Simulation summary

Within DFT (PBEsol), Ca2In(010) (Pnma) (10.6 Å film) is found to have a work function φ of 3.2 eV.

Cu2Zn(100) (C2/m) (11.8 Å film) was studied in DFT-LDA, where its work function φ equals 4.6 eV.

IrCoGe2(001) (P21) (4.8 Å film) was studied in DFT (PBEsol), where its work function φ equals 4.8 eV.

Within r2SCAN meta-GGA, the (110) surface of AuPdZn2 (Fm-3m) (6.6 Å film) is found to have a work function φ of 4.8 eV.

orthorhombic palladium diselenide(100) (9.5 Å film) was studied in DFT (PBE), where its work function φ equals 4.9 eV. Experiment gives PdSe2 (puckered pentagonal layered, Pbca) a work function of 4.88 eV (film, 20 layers, Kelvin probe force microscopy).

Within DFT (PBE), TiW2(100) (C2/m) (7.8 Å film) is found to have a work function φ of 3.7 eV.

Within DFT (PBE), rock salt hafnium carbide(110) (9.9 Å film) is found to have a work function φ of 3.5 eV. Experiment gives HfC (Fm-3m) a work function of 3.4 eV.

zinc blende gallium bismuthide(110) (17.9 Å film) was studied in DFT (PBEsol), where its work function φ equals 4.1 eV.

A sheet of CuSnO2 (P4mm) (2 layers) was studied in PBE+D3 (remark: doubtful), where its work function φ equals 4.8 eV.

An atomically thin sheet of Ge3Bi3SbAs2Se12 was studied in DFT (PBEsol) (remark: doubtful), where its work function φ equals 4.8 eV.

Within vdW-DF2, the (101) surface of CuO (P42/mmc) (5.0 Å film) is found to have a work function φ of 6.0 eV. Experiment gives CuO (C2/c) a work function of 5.34 eV (photoelectric threshold of semiconductor, surface possibly not fully clean).

Within DFT-LDA, an atomically thin sheet of TaSnS4 (P2/m) (2 layers) is found to have a work function φ of 5.8 eV.